Task: estimate the DFT (PBEsol) result for ThRh<sub>4</sub>B<sub>4</sub> (P4<sub>2</sub>/nmc).
Answer: bulk modulus 259 GPa

Q: What does r2SCAN meta-GGA give for Ni<sub>3</sub>RuGe<sub>2</sub> (Pmc2<sub>1</sub>)?
A: The bulk modulus is 205 GPa.

Task: estimate the r2SCAN meta-GGA result for CaRh<sub>6</sub>GeBi<sub>3</sub> (P-6m2).
Answer: bulk modulus 144 GPa

Task: estimate the r2SCAN meta-GGA result for ilmenite-type TiSnO<sub>3</sub>.
Answer: bulk modulus 32 GPa
In experiments on it, the bulk modulus is 23 GPa (synchrotron powder diffraction in a diamond anvil cell to 19 GPa).

Task: estimate the r2SCAN+rVV10 result for CsAlSe<sub>2</sub> (C2/c).
Answer: bulk modulus 28 GPa

Q: What does r2SCAN+rVV10 give for CaHg<sub>3</sub>Te<sub>4</sub> (P-43m)?
A: The bulk modulus is 37 GPa.

Q: What does r2SCAN meta-GGA give for Sc<sub>16</sub>MgCo<sub>24</sub>Ir<sub>7</sub> (C2/m)?
A: The bulk modulus is 149 GPa.

Q: What does r2SCAN meta-GGA give for Cu2GeTe2Se (Imm2)?
A: The bulk modulus is 59 GPa.

Task: estimate the r2SCAN meta-GGA result for Cu<sub>6</sub>Al<sub>5</sub> (Cmmm).
Answer: bulk modulus 124 GPa

Q: What does r2SCAN meta-GGA give for D022-TiGa3 (I4/mmm)?
A: The bulk modulus is 113 GPa.

Q: What does r2SCAN meta-GGA give for Y<sub>4</sub>Rh<sub>7</sub>As<sub>6</sub> (Im-3m)?
A: The bulk modulus is 148 GPa.

Task: estimate the r2SCAN meta-GGA result for MnNi<sub>6</sub>Ge (P4/mmm).
Answer: bulk modulus 198 GPa

Q: What does r2SCAN meta-GGA give for SrB<sub>4</sub>Se<sub>7</sub> (Pmn2<sub>1</sub>)?
A: The bulk modulus is 55 GPa.

Q: What does r2SCAN+U give for ordered Ba<sub>0.25</sub>Ca<sub>0.75</sub>NiS<sub>2</sub>O<sub>8</sub> (C2)?
A: The bulk modulus is 68 GPa.

Q: What does r2SCAN meta-GGA give for Sr<sub>2</sub>F<sub>5</sub> (Ibam)?
A: The bulk modulus is 75 GPa.

Task: estimate the r2SCAN meta-GGA result for NiAl15Sn8O32 (P1).
Answer: bulk modulus 63 GPa

Q: What does r2SCAN+rVV10 give for NbSeCl<sub>3</sub> (P2/c)?
A: The bulk modulus is 18 GPa.

Task: estimate the r2SCAN meta-GGA result for LaRu<sub>2</sub>AsN (Cmcm).
Answer: bulk modulus 173 GPa

Task: estimate the r2SCAN meta-GGA result for Ca7Pd8GeTe8O48 (P3).
Answer: bulk modulus 104 GPa

Q: What does r2SCAN+rVV10 give for alpha-SeO<sub>2</sub>?
A: The bulk modulus is 32 GPa.

Q: What does r2SCAN meta-GGA give for ZrNi<sub>15</sub>Sb<sub>4</sub> (P4/mmm)?
A: The bulk modulus is 184 GPa.

Task: estimate the r2SCAN+rVV10 result for TiNb<sub>3</sub>O<sub>6</sub> (R-3).
Answer: bulk modulus 168 GPa

Task: estimate the r2SCAN+rVV10 result for orthorhombic InS (Pnnm).
Answer: bulk modulus 34 GPa

Q: What does r2SCAN+U give for Sr<sub>16</sub>Mn<sub>7</sub>ZrMo<sub>8</sub>O<sub>48</sub> (P-1)?
A: The bulk modulus is 138 GPa.

Q: What does r2SCAN meta-GGA give for Heusler Ni<sub>2</sub>ZrIn (Fm-3m)?
A: The bulk modulus is 154 GPa.

Q: What does r2SCAN meta-GGA give for Mg<sub>3</sub>Ga<sub>2</sub>Se<sub>6</sub> (R3)?
A: The bulk modulus is 36 GPa.

Task: estimate the r2SCAN meta-GGA result for SbB<sub>3</sub>O<sub>6</sub> (C2).
Answer: bulk modulus 57 GPa

Q: What does r2SCAN meta-GGA give for Y16SnRu15O48 (P-1)?
A: The bulk modulus is 201 GPa.

Task: estimate the r2SCAN+rVV10 result for Sr<sub>2</sub>ScSbO<sub>6</sub> (P2<sub>1</sub>/c).
Answer: bulk modulus 163 GPa

Task: estimate the r2SCAN meta-GGA result for YCu<sub>6</sub>In<sub>6</sub> (Immm).
Answer: bulk modulus 98 GPa

Task: estimate the r2SCAN meta-GGA result for chi-phase Ti<sub>5</sub>Re<sub>24</sub>.
Answer: bulk modulus 330 GPa

Task: estimate the r2SCAN+rVV10 result for Ba<sub>7</sub>YO<sub>8</sub> (Fm-3m).
Answer: bulk modulus 88 GPa